{"compound": "K2Pb2AsSb", "space_group": "P3m1, trigonal", "method": "r2SCAN", "hole eff. mass (directional harmonic avg.) [m_e]": 0.402}
{"compound": "(11-20)-oriented YHfN2 surface", "space_group": "R-3m, rhombohedral", "system": "t_film = 6.5 Å", "method": "HSE06", "density of states N(E) averaged over approximately E_F ± 0.2 eV [states/eV per atom]": 0.448}
{"compound": "FrRb2Ag3Sb2", "space_group": "R-3m", "system": "neutral Rb-on-Ag antisite, 32-atom cell", "method": "CAM-B3LYP", "remark": "doubtful: the cell, or its vacuum, may be too small for this result", "theoretical largest energy gap near the Fermi level [eV]": 3.136, "theoretical HOMO-LUMO gap [eV]": 3.136}
{"compound": "Ge4SSe3", "space_group": "P21", "system": "Sb substituting for Ge (site 4 of 4), 1 in 16", "lab value": "GeS0.25Se0.75 (alloy, Pnma): band gap 1.27 eV (nanostructure, diffuse reflectance)", "method": "rVV10", "theoretical largest energy gap near the Fermi level [eV]": 0.829, "theoretical HOMO-LUMO gap [eV]": 0.000}
{"compound": "TiSi7C8", "space_group": "P3m1, trigonal", "system": "nitrogen substituting for carbon (site 4 of 8), 12.5% N doping", "method": "r2SCAN", "unit-cell parameter a [Å]": 3.093, "c lattice constant [Å]": 20.39, "mean dopant–neighbour distance over the 4 closest atoms [Å]": 1.885, "relative variation of the volume per atom [%]": -0.963}
{"compound": "Cs2Te3", "space_group": "Cmc21", "method": "r2SCAN", "average volume per atom [Å³/atom]": 47.1}
{"compound": "Zr2Sn2S7Se", "space_group": "Pm, monoclinic", "system": "neutral missing sulfur atom (site 5 of 5), 24-atom cell, chemical potentials of the pure elements", "method": "HSE06+D3(BJ)", "remark": "doubtful: it includes the strain energy of another functional's geometry", "formation energy [eV]": 1.87}
{"compound": "RbI2", "space_group": "I4/mmm, tetragonal", "method": "r2SCAN+rVV10", "average volume per atom [Å³/atom]": 47.1}